Simulation summary

* PbSn2Te3 in #71: WC (remark: doubtful: the gap is so narrow that the bands may be crossed or inverted) calculated direct band gap 0.143 eV
* YCo2In in P63/mmc: MACE-MPA-0 (machine-learned potential) bulk modulus B 92 GPa
* RuAg2O2F4 in #12, -3% biaxial strain in the (010) plane, other dimensions held: PBEsol calculated VBM–CBM gap 0.60 eV
* Li2PbGeS3Se in #36, Cm order with 39% unlike pairs: HSE06 calculated VBM–CBM gap 2.90 eV
* Ag2Nb2SeS5 in Cm: r2SCAN lattice constant a 14.09 Å, lattice parameter b 3.418 Å, lattice constant c 7.881 Å, density 5.608 g/cc, ⟨d_NN⟩ 2.509 Å, β (conventional cell) 90.32 °
* RbTlCu2F6 in I422, at 4 GPa: PBEsol lattice constant a 5.675 Å, lattice constant c 7.998 Å, density 6.844 g/cc, ⟨d_NN⟩ 2.143 Å, mean Tl-site bond distance (CN = 12) 2.835 Å
* In5HfN6 in #12: r2SCAN cell volume per atom 13.0 Å^3/atom
* AuPTe in #8, +1.2% uniaxial strain along [010]: PBEsol (remark: doubtful) average Fermi velocity 6.576 10⁵ m/s
* Y3ScPt4Ag4 in #8, +1.2% uniaxial strain along [100]: PET-MAD-S 1.6 (machine-learned potential) strain energy per atom 0.697 meV per atom, σ_uniaxial (tensile > 0) 0.967 GPa
* vanadium pentasulfide in #11: BEEF-vdW (remark: doubtful: it includes the strain energy of another functional's geometry) heat of formation -0.56 eV/atom
* Cs2GaH4F in #123: HSE06 density 3.602 g/cc, ⟨d_NN⟩ 2.118 Å, lattice constant a 6.223 Å, lattice constant c 4.268 Å, mean Ga-site bond distance (CN = 6) 1.859 Å
* Sc4Ag2NiAl in R-3m: SevenNet-0 (machine-learned potential) (remark: without LO-TO splitting) highest phonon wavenumber at q = 0 (without LO–TO splitting) 214 1/cm
* ErAgS2 in #109: HSE06 net magnetization 0.75 μB per atom
* ordered RbSbTe0.5Se1.5 in #1: LDA (remark: doubtful) hole effective mass m_h* harmonically averaged over directions 2.059 m_e
* Ti4ZnRh in #129, at 16 GPa: BEEF-vdW density of states within about 0.4 eV of the Fermi energy 0.696 states/eV per atom
* Ti2MoPd in #123: PBEsol bulk modulus B 179 GPa
* InAl2C in #194, at 2 GPa: OFR2 density of states within about 0.2 eV of the Fermi energy 0.130 states/eV per atom
* InGa6As7 in #160: PET-OMat-S (machine-learned potential) minimum optical phonon frequency ω_min at the Γ point (imaginary modes negative) 30.08 1/cm
* tellurite (tellurium dioxide), -1.5% biaxial strain in the (001) plane: HSE06+D3 cell volume per atom 15.4 Å^3/atom [lab value: unstrained TeO2 (Pbca): volume = 15.36 Å³/atom (diffraction)]
* Mn2IrNi3Ga2 in #115: PBEsol (remark: doubtful: it relaxed to a cell whose proportions differ from the given one's by over 8%) density of states within about 0.2 eV of the Fermi energy 0.560 states/eV per atom, spin polarization P close to the Fermi level 16.09 %, maximum local spin moment 3.138 Bohr magnetons
* PbZn4S3Se2 in #160: MACE-MPA-0 (machine-learned potential) cell volume per atom 24.3 Å^3/atom
* Pb3Si3N8 in #174: PBEsol bulk modulus B 100 GPa
* Pb2CdSnS4 in #166: r2SCAN cell volume per atom 24.4 Å^3/atom
* BaLiPt in P4/nmm: PBEsol minimum optical phonon frequency ω_min at the Γ point (imaginary modes negative) 52.47 1/cm